Computed values

NbTa2Ru3 in Cmmm
functional: r2SCAN+rVV10
volume: 15.8 Å³ per atom

Nb1 Ru1 Ta1 W1 in P4mm
functional: DFT (PBEsol)
volume: 16.0 Å³ per atom

Mg1 O1 in P6₃/m
functional: GAM
volume: 14.6 Å³ per atom
experiment: Mg1 O1 (Fm-3m): volume = 9.34 Å³/atom (296 K, diffraction)

ordered Ge₀.₁₂₅Si₀.₈₇₅ in P3m1, -1.5% biaxial strain in the (10-10) plane
functional: GFN1-xTB (tight binding)
volume: 21.8 Å³ per atom

CuBC4N4 in P-43m
functional: SevenNet-0 (machine-learned potential)
volume: 15.9 Å³ per atom

Cu1 In1 Se2 in I4̄2m
functional: r2SCAN+D4
volume: 25.9 Å³ per atom
experiment: Cu1 In1 Se2 (I-42d): volume = 24.30 Å³/atom (293 K, diffraction)

Ag1 O3 Ta1 in C2/m, -1.6% biaxial strain in the (010) plane
functional: DFT (r2SCAN)
volume: 14.1 Å³ per atom
experiment: unstrained Ag1 O3 Ta1 (R3c): volume = 12.10 Å³/atom (diffraction)

MoIn4 in Im-3m
functional: DFT (r2SCAN)
volume: 25.7 Å³ per atom